Computed values

At the r2SCAN level, Sr₂PtZn₇ (C222) (remark: doubtful) shows an electronic density of states near the Fermi level (within about 0.4 eV) of 0.419 states/eV per atom. At the HSE06@PBE level, 2H-tungsten(IV) sulfide shows a computed lowest direct band-gap energy E_dir of 2.270 eV. Experimentally, it has a smallest direct gap of 1.98 eV (300 K, A exciton transition energy, exciton binding not added). At the r2SCAN+rVV10 level, B on the Ga site (site 1 of 3) in In₄Ga₃P₆As (R3m) (1 of 9 replaced) shows a computed maximum gap around the Fermi energy of 0.347 eV and a computed energy separation between the highest filled and lowest empty states of 0.347 eV. According to HSE06, O on the F site in HgGeF₆ (R3̄) (1 of 24 replaced) has a computed maximum gap around the Fermi energy of 3.515 eV, a computed energy separation between the highest filled and lowest empty states of 3.515 eV, a net spin magnetic moment per cell of 1 μB and a maximum atom-resolved spin moment of 0.857 μB. According to MACE-MPA-0 (machine-learned potential), a neutral Bi vacancy in MgIn₂Bi (P4/mmm) (32-atom simulation cell, with respect to the elemental phases) (remark: doubtful: it relaxed to a cell whose proportions differ from the given one's by over 8%) has a formation energy of 0.7 eV. According to EAM (force field), ZrW₂ (P6₃/mmc) has a V/N of 19 Å3/atom. In the lab, ZrW2 (Fd-3m) shows a volume of 18.51 Å³/atom (diffraction). At the r2SCAN+SOC level, Mo2P3As (Cm) shows an electronic density of states near the Fermi level (within about 0.2 eV) of 0.159 states/eV per atom. At the HSE06 level, the (112̄0) surface plane of SrAs (P6̄m2) (film 12.0 angstroms in thickness) shows a computed VBM–CBM gap of 0.3 eV. According to r2SCAN+rVV10, Ca substituting for Sr in SrFe2OSe2 (Pmmn) (1 in 4) (remark: not the ground state; doubtful: it includes the strain energy of another functional's geometry) has a substitution energy E_sub of 0.2 eV. According to HISS, the (010) surface plane of Cd₅S₃SeTe (Imm2) (film 8.5 angstroms in thickness) has an ionization potential of 6.0 eV. At the PBEsol level, a neutral Sb-on-Rh antisite defect in VRhSb (F4̄3m) (24-atom simulation cell, with respect to the elemental phases) shows a formation energy of 4.9 eV. At the r2SCAN+D3(BJ) level, Ru substituting for Ta in Ta2PdS6 (C2/m) (1 in 6) shows a lattice parameter a of 11.83 Å, a unit-cell edge length b of 3.220 Å, a c of 9.896 Å, an average distance from the dopant site to its 7 nearest neighbors of 2.437 Å and a volumetric strain based on volume per atom of -1.777 %. At the r2SCAN level, ScZr₅Rh₆ (Cmmm) shows a lattice parameter a of 4.637 Å, a unit-cell edge length b of 13.93 Å, a c of 6.509 Å, a crystal density of 8.837 g cm⁻³, a mean distance to the closest neighbouring atom of 2.826 Å and a smallest interatomic separation of 2.816 Å. According to EV93, an atomically thin sheet of boron monoselenide (BSe) (P3̄m1) (2L) (remark: doubtful: the cell may not be fully relaxed) has an ionization potential of 4.8 eV. At the vdW-DF3-opt1 level, a neutral Cd vacancy (site 6 of 6) in Cd₃STe₂ (P3m1) (48-atom simulation cell, with respect to the elemental phases) (remark: doubtful: it includes the strain energy of another functional's geometry) shows a formation energy of 2.6 eV. According to PBEsol, the (100) surface plane of GdCu₂Ge₂ (I4/mmm) (film 8.1 angstroms in thickness) has a mean distance to the closest neighbouring atom of 2.508 Å, a slab thickness d between the centres of the outermost atoms of 6.503 Å and a smallest interatomic separation of 2.360 Å. At the r2SCAN level, La on the Sc site in ScRh₄ (C2/m) (1 of 6 replaced) shows a lattice parameter a of 8.719 Å, a unit-cell edge length b of 3.947 Å, a c of 6.172 Å, an average distance from the dopant site to its 12 nearest neighbors of 2.866 Å and a volumetric strain based on volume per atom of 2.304 %. According to HISS, the (110) surface plane of NbNi₂Al (P4/mmm) (film 13.7 angstroms in thickness) has an electronic density of states near the Fermi level (within about 0.2 eV) of 0.377 states/eV per atom. According to LDA, the (101̄0) surface plane of Sr₆ZnBi₂ (P6̄2m) (film 15.3 angstroms in thickness) has an electronic density of states near the Fermi level (within about 0.2 eV) of 0.585 states/eV per atom. At the HSE06 level, MgGaAlSe₂S₂ (C2) shows an average bond length from S to its 3 closest atoms of 2.340 Å. According to LDA, a (001)-oriented film of Pd₄Ni (approximately 9 Å thick, {100} in cubic notation) has an electronic density of states near the Fermi level (within about 0.2 eV) of 1.738 states/eV per atom, a spin polarisation near the Fermi level of -34.25 % and a maximum atom-resolved spin moment of 0.850 μB. According to PET-MAD-S 1.6 (machine-learned potential), Nb₈CN₄ (P4/mmm) has a VRH shear modulus G of 86.03 GPa, an E_VRH of 230.2 GPa, an elastic modulus C11 of 431.8 GPa, an elastic modulus C12 of 137.8 GPa, an elastic modulus C13 of 155.7 GPa and an elastic modulus C33 of 374.1 GPa. According to r2SCAN+SOC, the (10-10) surface of Sr6PtBi2 (P-62m) (22.9 Å film) has an electron work function of 2.4 eV. According to LDA, Mg₁₄NbBi (P6̄m2) has an electronic density of states near the Fermi level (within about 0.4 eV) of 0.509 states/eV per atom.